Calculated properties

* InAlAsBi (Pmm2, No. 25), ε_biax = -3% in the (100) plane: DFT (PBEsol) lattice parameter along the a axis 4.449 Å, lattice parameter b 4.280 Å, unit cell dimension c 6.036 Å, ρ 6.149 g cm⁻³, mean NN distance 2.585 Å, shortest As–neighbor distance in the first coordination shell 2.522 Å
* Hg5Se4Te (I-4m2), -1% uniaxial strain along [001]: DFT (PBEsol) total energy per atom referenced to zero strain 0.204 meV atom⁻¹, longitudinal stress in uniaxial tension (+) or compression (−) -0.206 GPa
* zincblende GaAs (F-43m, No. 216): TASK hole effective mass (harmonic mean over directions) 0.154 m_0; vs experiment: hole mass 0.48 m_e (density-of-states)
* HfS2, sheet, -2% uniaxial strain along a shortest lattice vector: DFT (PBE) total energy per atom referenced to zero strain 3.880 meV atom⁻¹, 2D uniaxial stress σ (positive in tension) -1.644 N/m
* silver tin antimonide (Ag12Sn3Sb) (Pmm2, No. 25), uniaxial strain ε = +0.5% along [100]: PET-OMat-S (machine-learned potential) average volume per atom 19.6 Å³ per atom
* indium gallium phosphide (In2GaP3) (P3m1, No. 156), uniaxial strain ε = +1.5% along [0001]: PET-OMat-S (machine-learned potential) average volume per atom 24.8 Å³ per atom
* Fe4Co (Fmmm), +1% uniaxial strain along [010]: DFT (PBE) DOS near E_F (about ±0.2 eV) 0.809 states/eV per atom, electron spin polarization in an energy window around E_F 1.01 %, largest local spin magnetic moment μ_spin 2.509 Bohr magnetons, total energy per atom referenced to zero strain 0.733 meV atom⁻¹, longitudinal stress in uniaxial tension (+) or compression (−) 2.224 GPa
* molybdenum selenide (MoSe2), 2D slab, uniaxial strain ε_yy = +1%, y in-plane and ⊥ shortest lattice vector: DFT (PBEsol) mean NN distance 2.515 Å, thickness between the outermost atoms 3.319 Å, shortest Mo–neighbor distance in the first coordination shell 2.515 Å, longest Mo bond length in the first coordination shell 2.523 Å, in-plane transverse strain -0.204 %
* In4As3P (P-43m, No. 215): DFT (PBEsol) average volume per atom 27.5 Å³ per atom
* magnesium zinc aluminum nitride (Mg3Zn3Al4N8) (C2, No. 5), uniaxial strain ε = +3% along [010]: DFT (PBEsol) effective mass of electrons 0.22 m_0
* O3-RhNaO2, ε_biax = +0.75% in the (0001) plane: DFT (PBEsol) average volume per atom 10.8 Å³ per atom; vs experiment: unstrained RhNaO2 (R-3m): volume 10.75 Å³/atom (diffraction)
* Co-Cu-Al compound CoCuAl2 (P4/mmm, No. 123), external pressure of 4 GPa: DFT (r2SCAN) DOS near E_F (about ±0.2 eV) 0.268 states/eV per atom, Fermi velocity averaged over the Fermi surface 7.762 10⁵ m/s, electron spin polarization in an energy window around E_F 3.59 %, largest local spin magnetic moment μ_spin 0.743 Bohr magnetons
* gallium aluminum arsenide (Ga3AlAs4) (Cm, No. 8): HSE06@PBE calculated electronic band gap 1.52 eV; vs experiment: Ga0.75Al0.25As (alloy, F-43m): band gap 1.81 eV (film, 300 K, direct, reflectivity)
* tungsten molybdenum telluride (WMoTe4) (P-3m1, No. 164): HSE06@PBE calculated minimum vertical band gap 1.430 eV
* PbSnSTe (Pmn2_1, No. 31): DFT (LDA) (remark: doubtful: it includes the strain energy of another functional's geometry) ΔH_f -0.36 eV per atom
* cadmium zinc telluride (CdZn2Te3) (Cm, No. 8), Cm atomic arrangement with 50% mixed pairs: PET-OMat-S (machine-learned potential) ΔH_f -0.46 eV per atom
* Cd2MgS2Se (P3m1, No. 156): DFT (PBEsol) second-order elastic constant C33 89.33 GPa, second-order elastic constant C44 14.08 GPa, Voigt-Reuss-Hill Poisson ratio ν_VRH 0.366, polycrystalline P-wave velocity 4.266 km/s, aggregate shear-wave velocity V_S 1.962 km/s, θ_D from the mean sound velocity 224.6 K
* Ba2GdSbO6 (Fm-3m): DFT (PBEsol) magnetic moment 0.70 μB per atom
* InAlSb2 (P-4m2): GW (G0W0 from PBE) calculated minimum vertical band gap 1.097 eV
* lithium manganese vanadium oxide (Li2MnV3O8) (P6_3mc, No. 186), shear strain of +3% between the [1-100] and [0001] directions: SCAN calculated electronic band gap 0.21 eV
* In2AlNAs2 (Imm2), +2.4% shear strain between [001] and [010]: DFT (PBEsol) DOS near E_F (about ±0.2 eV) 0.094 states/eV per atom, total energy per atom referenced to zero strain 1.454 meV atom⁻¹, shear stress 0.917 GPa
* GeSiO4 (C2, No. 5), uniaxial strain ε = -3% along [001]: DFT (PBE) total energy per atom referenced to zero strain 2.604 meV atom⁻¹, longitudinal stress in uniaxial tension (+) or compression (−) -1.589 GPa
* Ba2AgO6I (Fm-3m), at 6 GPa: DFT (PBEsol) average volume per atom 14.2 Å³ per atom
* TaN (P63mc), at 8 GPa: DFT (PBE) calculated electronic band gap 0.00 eV; vs experiment: TaN (ε, hexagonal B35) at ambient pressure: band gap 0 eV (a metal, no gap)